* Y2NP (#166), uniaxially strained by -0.8% along [1-100]: PBEsol volume 17.8 Å³/atom
* GeSi7 (#6), uniaxially strained by -1.2% along [001]: PBEsol (remark: without LO-TO splitting) highest zone-center phonon frequency 501 cm-1
* novgorodovaite (CaCH2O3Cl): BLYP (remark: doubtful) mean electron effective mass 3.53 m_e
* WS2 (#194), under 1 GPa pressure: PBEsol calculated smallest direct gap 1.849 eV; vs expt.: WS2 (P63/mmc): smallest direct gap 1.97 eV (roughly, as the A exciton's energy, at an unstated temperature, by spectroscopic ellipsometry, on exfoliated multilayer flakes)
* Tb2BiO2 (I4/mmm), -1.5% biaxial strain in the (100) plane: PET-OMat-S (machine-learned potential) energy relative to the unstrained cell 3.822 meV/atom, mean in-plane stress, positive in tension -1.899 GPa
* wurtzite AlN (#186), biaxial ε∥ = -1.6%, (0001) plane: SevenNet-l3i5 (machine-learned potential) energy relative to the unstrained cell 7.814 meV/atom, mean in-plane stress, positive in tension -7.576 GPa
* BiSbS3 (#5), biaxial ε∥ = +2.4%, (100) plane: r2SCAN calculated smallest direct gap 1.750 eV
* Cd3ZnS4 (#6), biaxial ε∥ = +0.5%, (001) plane: PBE hole mass (harmonic mean over directions) 0.341 m_e
* Ba2ZrTiO6 (P4mm), -1% uniaxial strain along [100]: HSE03 calculated smallest direct gap 3.850 eV
* InAgO (#123): LDA density of states within about 0.2 eV of the Fermi level 0.170 states/eV per atom, mean Fermi velocity 6.617 10⁵ m/s
* NbV3O8 (#8), spin-polarized, FM: r2SCAN net magnetic moment 0.33 μB/atom
* HgMn5Se2Te4 (#156): HSE06 largest spin moment on one atom 4.544 μB